PBEsol+D3 predicts that S in P3221 has a theoretical minimum direct energy gap of 1.822 eV.
PBE+D3(BJ) gives Al2As2GaP in Imm2, orthorhombic a theoretical minimum direct energy gap of 1.733 eV.
LDA (VWN) predicts that purple plague (AuAl2) in Fm-3m, cubic has an electronic density of states near the Fermi level (within about 0.2 eV) of 0.305 states/eV per atom and an average band velocity magnitude at EF of 10.90 10⁵ m/s.
B3LYP predicts that brannerite-type zinc metavanadate (-3.6% uniaxial strain along [010]) has a theoretical bandgap energy of 4.1 eV. When unstrained ZnV2O6 (C2/m) is measured, the band gap is 2.09 eV (powder, diffuse reflectance).
MACE-MPA-0 (machine-learned potential) gives AlCuRuW in Pmmm, orthorhombic (at 7.5 GPa) an average volume per atom of 14 Å3/atom.
DFT-PBE predicts that HfO6RuSr2 in P4/mmm, tetragonal (remark: doubtful) has a spin polarization near the Fermi level of -65.88 %.
DFT-PBE predicts that Se2Te5Zn7 in R3m, rhombohedral has a me* of 0.08 m0.
DFT-PBEsol predicts that Li2PbSbBi in P4mm has a theoretical bandgap energy of 0.0 eV.
PBE0@PBE gives BiGaS3 in P2_1/m, monoclinic (on the lattice of BiInS3) a theoretical minimum direct energy gap of 2.438 eV.
DFT-PBEsol gives SnTi2Zn in Pmmm, orthorhombic (remark: without LO-TO splitting) an ω_max(Γ) of 266 1/cm.
PBE+D3(BJ) gives ordered CdSe0.5Te0.5 in P3m1, trigonal (+1.6% biaxial strain in the (0001) plane) an average volume per atom of 32 Å3/atom.
DFT-PBEsol predicts that Ge2NbSc in Amm2, orthorhombic has an a of 7.691 Å, a b of 3.746 Å, a c-axis lattice parameter of 4.835 Å, a mass density of 6.751 g/cc and an average distance from each atom to its closest neighbor of 2.678 Å.
DFT-PBE gives rock-salt silicon carbide (remark: doubtful: it includes the strain energy of another functional's geometry) a total energy with respect to the R3m structure of 780.7 meV per atom.
DFT (LDA) gives PbSi5 in P3m1, trigonal (+1.2% uniaxial strain along [0001]) a theoretical bandgap energy of 0.0 eV.
DFT-PBEsol predicts that tetragonal perovskite sodium tantalum oxide has a theoretical bandgap energy of 2.3 eV. As measured, NaTaO3 (phase not stated) has a band gap of 4.0 eV (powder, NiO-loaded photocatalyst).
PET-MAD-S 1.6+D3(BJ) (machine-learned potential) predicts that Al4Se3S in P-6m2 has a C44 of 7.48 GPa and a VRH Poisson's ratio of 0.258.